Benchmark for Sc(NH3)2Cl3 (P-1)

Volume. Calculations give 13.18 Å³/atom with r2SCAN+rVV10. Measurements give 13.80 Å³/atom (diffraction).